Simulation summary

vdW-DF-cx run on rhombohedral Sb2 Se2 Sn1 Te2 in R3m, sheet, 1 layer (remark: doubtful) finished: electron affinity χ = 4.3 eV
r2SCAN run on monoclinic Al1 Ga1 Sb2 in C2/m, neutral Al-site vacancy (V(Al)), 32-atom cell finished: electronic DOS in a window of about ±0.4 eV centered on the Fermi energy = 0.358 states/eV per atom
revTPSS run on trigonal tellurium(10-11) surface, 11.6 Å film finished: work function φ = 5.2 eV; vs measured: Te (P3121): work function 4.95 eV
PBE run on ZrTa2C3 in P-3m1, (10-10) surface, 11.1 Å film finished: electronic DOS in a window of about ±0.2 eV centered on the Fermi energy = 0.288 states/eV per atom
r2SCAN+rVV10 run on monoclinic Hf3 S6 Se2 Sn1 in C2/m, sheet, 1 layer finished: electron affinity χ = 6.3 eV
PBEsol run on tetragonal Cd3 Se1 Te2 in I-4m2 finished: calculated largest gap near E_F = 0.452 eV, calculated energy gap between occupied and unoccupied states = 0.452 eV
PBEsol run on In2GaAlO6 in R3, neutral In vacancy (site 2 of 2), 40-atom cell, from the pure elements finished: E_f = 7.7 eV
PBEsol run on orthorhombic Si2 Sn1(010) surface in Imm2, 18.6 Å film, hydrogen-capped finished: calculated band-gap energy = 0.4 eV
MACE-MPA-0+D3(BJ) (machine-learned potential) run on c-hafnium(IV) nitride, substitutional O impurity at the N site (O(N)), 1 in 16 finished: energy of substitution = -2.8 eV
LDA run on monoclinic Hf1 O6 Sn1 Sr2 in C2/m, neutral Sr-site vacancy (V(Sr)), 30-atom cell, from the pure elements finished: E_f = 9.7 eV
PBE run on hexagonal GST124(10-11) surface in R-3m, 3.7 Å film finished: work function φ = 4.9 eV
PBEsol run on D019 yttrium trialuminide(0001) surface in P6_3/mmc, 9.1 Å film finished: work function φ = 3.9 eV
LAK run on rock-salt SnSe in Fm-3m, (110) surface, 6.3 Å film finished: work function φ = 3.9 eV; vs measured: SnSe (Pnma): work function 3.9 eV
LDA (VWN) run on L12 Pd3Fe in Pm-3m finished: electronic DOS in a window of about ±0.2 eV centered on the Fermi energy = 1.034 states/eV per atom, ⟨v_F⟩ = 2.740 10⁵ m/s, electron spin polarization in an energy window around E_F = -48.69 %, highest spin moment of any atom = 3.276 μB; vs measured: ordered moment 2.7 μB (Cu3Au type, for Fe)
HSE06 run on orthorhombic Al1 As1 Ga1 P1 in I2_12_12_1, substitutional Ge impurity at the As site (Ge(As)), 1 in 8 (remark: doubtful) finished: cell spin magnetic moment = 1 μB
PBE+D3(BJ) run on trigonal Cl1 P1 Zr1 in P3m1, substitutional S impurity at the Cl site (S(Cl)), under +2.4% of biaxial strain in the (0001) plane, 1 in 9 finished: energy of substitution = 1.3 eV
non-SCC DFTB+LJ (tight binding) run on orthorhombic BN (boron nitride) in Fmm2, sheet, 3 layers finished: directionally averaged hole effective mass (harmonic mean) = 0.655 m_0
PBE run on white tin (tin), (110)-oriented surface, 4.2 Å film finished: ⟨d_NN⟩ = 2.957 Å, distance between the top and bottom atomic planes of the slab = 1.923 Å, minimum interatomic distance = 2.957 Å
r2SCAN run on hexagonal sodium bismuthide(0001) surface in P6_3/mmc, 14.4 Å film finished: ionization potential = 2.9 eV
PBE run on trigonal Cr1 Hf1 N3 Zr1 in P3m1, substitutional Mo impurity at the Cr site (Mo(Cr)), 1 in 6 finished: electronic DOS in a window of about ±0.4 eV centered on the Fermi energy = 0.319 states/eV per atom, electron spin polarization in an energy window around E_F = -3.88 %, cell spin magnetic moment = 0.752 μB, highest spin moment of any atom = 2.018 μB
r2SCAN run on monoclinic Cd2 Hg1 Mg2 Se4 Te1 in C2 finished: atomic volume = 29 Å³ per atom
LDA run on hexagonal MoN (molybdenum mononitride) in P6_3/mmc, (11-20)-oriented surface, 4.2 Å film finished: surface energy per unit area = 2.9 J/m2
PBE run on rhombohedral Li1 Na1 Nb2 O6 in R3 finished: calculated band-gap energy = 4.1 eV
LDA run on SnGe in R-3m, (0001) surface, 21.2 Å film, hydrogen-capped finished: electron affinity χ = 4.6 eV
PBE0@PBE run on β-TaNO in P21/c, (001) surface, 5.2 Å film finished: calculated minimum direct band gap = 3.791 eV; vs measured: bulk TaNO (P21/c): smallest direct gap 2.67 eV (powder, optical)
PBE run on MnP-type chromium monophosphide(100) surface in Pnma, 5.3 Å film (remark: doubtful: it includes the strain energy of another functional's geometry) finished: surface energy per unit area = 2.5 J/m2
r2SCAN run on AgMnPO4 in P-1 finished: a-axis lattice constant = 5.722 Å, cell parameter along the b axis = 6.627 Å, c = 9.666 Å; vs measured: a = 5.695 Å (single crystal, single-crystal X-ray diffraction, on the paper's own axes)
LDA run on β-germanium(IV) nitride(0001) surface, 4.7 Å film (remark: doubtful: it includes the strain energy of another functional's geometry) finished: surface energy per unit area = 2.5 J/m2
PBEsol run on HfZrSnS6, sheet finished: electron affinity χ = 5.5 eV
MACE-MPA-0 (machine-learned potential) run on kotoite-type Mg3B2O6 finished: formation energy per atom = -2.8 eV per atom
LDA run on monoclinic MgTiO3 (magnesium metatitanate) in C2/m, (001)-oriented surface, 5.9 Å film finished: ionization potential = 7.0 eV
LAK run on triclinic Hf3 O8 Zr1 in P1, neutral Hf-site vacancy (V(Hf)) (site 1 of 3), 24-atom cell finished: cell spin magnetic moment = 4 μB, highest spin moment of any atom = 0.709 μB